half-Heusler HfNiPb / DFT (PBEsol) (remark: doubtful) / elastic stiffness constant C11: 240.8 GPa / polycrystalline Poisson's ratio ν (Hill average): 0.264 / longitudinal wave velocity of the polycrystalline aggregate: 4.217 km s⁻¹
β-Si3N4 (P63/m) / DFT (PBEsol) / static k value: 8.2; vs measured: static permittivity 7.9 (β, ceramic, 298 K)
MgZnO2 (Ima2, no. 46), +0.75% uniaxial strain along [010] / DFT (PBEsol) / longest O–neighbour distance in the first coordination sphere: 1.991 angstrom / ⟨ε⊥⟩: -0.265 %
HfZrTi2Si8 (Cm, no. 8) / DFT (PBE) / volume per atom: 15.5 A^3/atom
Ga3AlAs3Sb (P3m1, no. 156) / hybrid DFT (HSE06) / computed Eg (direct): 0.425 eV
ZnS (P3m1, no. 156) / Stillinger-Weber (force field) / volume per atom: 19.7 A^3/atom; vs measured: ZnS (4-layer polytype, P63mc): volume 19.81 Å³/atom (diffraction)
BaZrTe6 (Amm2, no. 38) / PBE+D3(BJ) / volume per atom: 30.4 A^3/atom
MgMnSe2 (P-4m2, no. 115), at 1.5 GPa / DFT (PBE) / ΔV/V: -2.998 %
LiZnP (F-43m), +0.5% uniaxial strain along [001] / DFT (PBEsol) / density ρ: 3.771 g cm⁻³ / average nearest-neighbour interatomic distance: 2.454 angstrom / minimum distance from Zn to its nearest neighbors: 2.454 angstrom / longest Zn–neighbour distance in the first coordination sphere: 2.454 angstrom
YScInN3 (C2/m) / DFT (r2SCAN) / length of lattice vector a: 10.39 angstrom / lattice constant b: 4.736 angstrom / lattice constant c: 6.671 angstrom / density ρ: 6.200 g cm⁻³ / average nearest-neighbour interatomic distance: 2.286 angstrom / conventional-cell β: 108.5 degrees
Zr2InTe3 (P-3m1, no. 164) / DFT-LDA / density of electronic states g(E) within roughly 0.2 eV on either side of the Fermi level: 0.429 states/eV per atom
MoSSe (P-6m2, no. 187), +1.5% biaxial strain in the (0001) plane / SevenNet-0+D3(BJ) (machine-learned potential) / volume per atom: 18.9 A^3/atom